Simulation summary

r2SCAN+rVV10 gives K2MnGeTe4 [No. 121] an energy of formation of -0.73 eV per atom.
r²SCAN gives Ag3(NO3)2(SCN) [No. 2] an energy of formation of -0.16 eV per atom.
r²SCAN gives Mg4NbPd5 [No. 123] an energy of formation of -0.61 eV per atom.
r²SCAN predicts that Au7Zn3 [No. 12] has an energy of formation of -0.15 eV per atom.
r2SCAN+U gives LaCoO3 [No. 15] an energy of formation of -2.49 eV per atom. As measured, LaCoO3 (R-3c) has a formation enthalpy of -2.554 eV/atom (powder, 298.15 K, acid solution calorimetry).
r²SCAN gives Sr4PtIn [C2/c] an energy of formation of -0.52 eV per atom.
r²SCAN predicts that PdPtAu2Sn6 [No. 14] has an energy of formation of -0.23 eV per atom.
r²SCAN predicts that IrInSn [No. 216] has an energy of formation of -0.29 eV per atom.
r²SCAN gives Cs2C3HO3N3·2H2O [No. 44] an energy of formation of -1.03 eV per atom.
r²SCAN gives V3Cr2Ru3 [No. 71] an energy of formation of -0.19 eV per atom.
r²SCAN gives RbTlCaF4 [No. 107] an energy of formation of -3.15 eV per atom.
r2SCAN+rVV10 predicts that La6Si2AsI3 [No. 12] has an energy of formation of -1.35 eV per atom.
r²SCAN gives VNiRuRh [No. 47] an energy of formation of -0.26 eV per atom.
r²SCAN gives Sc2TiAuN [P4/mmm] an energy of formation of -1.23 eV per atom.
r²SCAN gives Sr2Ag3InAl4 [No. 115] an energy of formation of -0.29 eV per atom.
r²SCAN predicts that La3Ir3Zn2 [No. 63] has an energy of formation of -0.65 eV per atom.
r²SCAN gives Ca4PtAg2 [No. 166] an energy of formation of -0.43 eV per atom.
r²SCAN gives YScPTe [R3m] an energy of formation of -1.65 eV per atom.
r²SCAN predicts that CsRb3Cd2Ge2 [No. 6] has an energy of formation of -0.19 eV per atom.
r²SCAN gives NbV5Ga6 [P2/m] an energy of formation of -0.28 eV per atom.
r²SCAN predicts that B19′ ZrCu has an energy of formation of -0.13 eV per atom.
r²SCAN predicts that Ni2PdAl3 [No. 123] has an energy of formation of -0.74 eV per atom.
r²SCAN gives ordered Sr0.25Ca0.75S [No. 123] an energy of formation of -2.44 eV per atom.
r2SCAN+rVV10 predicts that Na2C6O4Br2·4H2O [No. 2] has an energy of formation of -0.90 eV per atom.